- Zr7TiN8 in P4/mmm, neutral N vacancy (site 4 of 4), 32-atom cell, from the pure elements: DFT (PBEsol) ΔE_f 3.60 eV
- Re4Al11 in P-1, neutral antisite Re on the Al sublattice (site 5 of 6), 30-atom cell, Re-rich: HSE06 hybrid DFT (remark: doubtful: it includes the strain energy of another functional's geometry) ΔE_f 1.27 eV
- Al5As2Sb3 in Cm: MS2 m_h* (harmonic average over directions) 0.258 m₀
- Heusler Mn2VAl in Fm-3m: DFT (PBEsol) (remark: doubtful) lattice constant a 5.759 Å, mass density 6.532 g/cm^3, mean distance to the closest neighbouring atom 2.494 Å, average bond length from V to its 8 closest atoms 2.494 Å; vs lab value: a = 5.897 Å